Mg4RhAg (P4/mmm), at 1.5 GPa by r2SCAN (remark: without LO-TO splitting) → highest Γ-point phonon frequency 349 1/cm
IrPd (R-3m) by HSE06 → theoretical bandgap 0.00 eV
TiIrRhCu (Pmmm) by PBEsol → atomic volume 13.4 Å^3/atom
In5P3As2 (C2) by PBEsol → atomic volume 26.5 Å^3/atom
LiZrNO (P-6m2) by MACE-MPA-0 (machine-learned potential) → bulk modulus B0 172 GPa
TiNb2Fe2Pd (I4mm) by MACE-MPA-0 (machine-learned potential) → polycrystalline shear wave velocity 2.219 km s⁻¹, Debye temperature from elastic wave velocities 304.0 K
CaLa2Ga3 (P4/mmm), +1.2% uniaxial strain along [001] by r2SCAN → theoretical bandgap 0.00 eV
NbRuSi (P4/nmm) by TPSS → density of states within about 0.2 eV of the Fermi energy 0.726 states/eV per atom
YPtInAl4 (P4/mmm) by SevenNet-l3i5 (machine-learned potential) → atomic volume 19.3 Å^3/atom
TiIrGe (F-43m) by PBEsol+DMFT → theoretical bandgap 0.00 eV; vs lab value: TiIrGe (Pnma): band gap = 0 eV (a metal, no gap)
YLuAl6 (P-6m2) by PET-OMat-S (machine-learned potential) → lowest optical-branch frequency at the BZ center (negative for an imaginary mode) 104.8 1/cm
Ti2BiAs3 (Fmm2) by PBEsol+DMFT → largest screened d-shell local moment in the paramagnetic phase 0.089 μ_B, largest instantaneous d-shell magnetic moment 1.622 μ_B, mass enhancement factor 1.131
Li2NiO2 (Immm) by PET-OMat-S (machine-learned potential) → atomic volume 9.8 Å^3/atom; vs lab value: volume = 9.39 Å³/atom (diffraction)
Y4MgZn (P4/mmm) by r2SCAN → lowest optical-branch frequency at the BZ center (negative for an imaginary mode) 68.27 1/cm
TaGe2 (I4/mcm) by r2SCAN → crystal density 10.04 g/cc, average distance from each atom to its closest neighbor 2.705 angstrom, cell parameter a 6.308 angstrom, unit cell dimension c 5.420 angstrom, mean Ge-site bond distance (CN = 15) 3.134 angstrom; vs lab value: TaGe2 (CrSi2 type, P6222): density = 11.392 g/cm³ (X-ray density)
Mg2V2O7 (C2/m), -1% biaxial strain in the (100) plane by HSE06 → theoretical minimum direct energy gap 4.293 eV